First-principles data

the Au-Cu compound Au3Cu in P6_3/mmc, #194 was studied in MACE-MPA-0 (machine-learned potential), where its volume equals 16.8 Å³/atom. Experimentally, Au3Cu (Pm-3m) has a volume of 15.58 Å³/atom (diffraction).
A15 Ta3Au (+0.5% uniaxial strain parallel to [001]) was studied in SCAN+rVV10, where its volume equals 17.2 Å³/atom. In the lab, unstrained Ta3Au (Pm-3n) shows a volume of 17.78 Å³/atom (diffraction).
nickel carbide (Ni3C) in R-3c, #167 ((10-10) plane strained biaxially by +2%) was studied in rev-vdW-DF2, where its volume equals 9.9 Å³/atom.
yttrium scandium aluminum nitride (YSc3Al2N6) in P2/m, #10 was studied in DFT (r2SCAN), where its volume equals 11.0 Å³/atom.
GaAlPSb in Pmc2_1, #26 was studied in DFT (LDA), where its volume equals 23.7 Å³/atom.
Within DFT (r2SCAN), L10 ZnPt is found to have a volume of 14.2 Å³/atom. In experiments on it, the volume is 14.40 Å³/atom (diffraction).
cadmium manganese telluride (CdMnTe2) in Pmm2, #25 was studied in DFT (r2SCAN) (remark: not the ground state), where its volume equals 33.7 Å³/atom.
Within DFT (r2SCAN), Ba6Se3TeS2 in C2/m, #12 ((001) plane strained biaxially by -3%) is found to have a volume of 35.2 Å³/atom.
Within r2SCAN+SOC, zirconium zinc germanide (Zr2Zn3Ge) in Pmm2, #25 is found to have a volume of 17.0 Å³/atom.
Within DFT (r2SCAN), YSH in P-6m2 is found to have a volume of 15.2 Å³/atom.
the La-Cu-In compound LaCu4In in F-43m, #216 ((001) plane strained biaxially by +1%) was studied in DFT (r2SCAN), where its volume equals 16.8 Å³/atom.
Within DFT (LDA), CrTiSi3C5 in P3m1, #156 ((0001) plane strained biaxially by +0.5%) is found to have a volume of 10.9 Å³/atom.
Within DFT (r2SCAN), cesium platinum selenide (Cs2Pt3Se4) in Fmmm, #69 is found to have a volume of 29.9 Å³/atom.
Within optPBE-vdW, SnGe2Si2 in Imm2, #44 is found to have a volume of 24.8 Å³/atom.
Within DFT (PBEsol), InGa6P5As2 in R3m, #160 (-2.25% uniaxial strain parallel to [11-20]) is found to have a volume of 21.3 Å³/atom.
Hf2ZrTiSi2 in Fmm2 was studied in r2SCAN+SOC, where its volume equals 18.0 Å³/atom.
Within DFT (PBEsol), vanadium monoselenide (VSe) in P-6m2, #187 is found to have a volume of 14.9 Å³/atom. In experiments on VSe (P63/mmc), the volume is 16.59 Å³/atom (diffraction).
Within DFT (PBEsol), HfSn2GeO8 in Imm2, #44 is found to have a volume of 11.6 Å³/atom.
Sr4Mg2Sb3As in Cm, #8 was studied in DFT (PBEsol), where its volume equals 31.9 Å³/atom.
Within SCAN+rVV10, CdBe4S2Se3 in Imm2 (-1.5% uniaxial strain along [010]) is found to have a volume of 17.6 Å³/atom.
Within DFT (PBEsol), Cd4MgSeTe4 in R3m, #160 is found to have a volume of 32.7 Å³/atom.
Within hybrid DFT (HSE06), the Y-Mn-Al compound YMnAl2 in Cmcm, #63 is found to have a volume of 20.0 Å³/atom.
Within vdW-DF2, palladium nickel silicide (PdNiSi2) in Pmm2, #25 is found to have a volume of 14.5 Å³/atom.
Al3Ga2PAs4 in Imm2, #44 (at 1 GPa) was studied in PET-OMAD-S (machine-learned potential), where its volume equals 22.0 Å³/atom.
barium yttrium oxide (Ba2YO4) in I4/mmm, #139 was studied in vdW-DF2, where its volume equals 19.7 Å³/atom.
the Sr-Au-Zn-Ga compound SrAuZn2Ga in I4mm, #107 was studied in r2SCAN+rVV10+SOC, where its volume equals 20.3 Å³/atom.
BaSrAsI in R3m, #160 was studied in DFT (r2SCAN), where its volume equals 39.1 Å³/atom.
MgCd2Zn2Se5 in Imm2 was studied in DFT (r2SCAN), where its volume equals 25.8 Å³/atom.
Within PET-OMAD-S (machine-learned potential), the Au-Ag compound Au5Ag in P-62m, #189 is found to have a volume of 16.9 Å³/atom.
Within DFT (r2SCAN), the La-Pt-Mg compound LaPt2Mg2 in P4/mmm, #123 is found to have a volume of 21.2 Å³/atom.
Within PET-MAD-S 1.6 (machine-learned potential), MgZnO2 in Pmmn (+2% biaxial strain in the (100) plane) is found to have a volume of 9.8 Å³/atom.
beryllium sulphide (BeS) in P-3m1, #164 ((0001) plane strained biaxially by -2%) was studied in rVV10, where its volume equals 15.4 Å³/atom.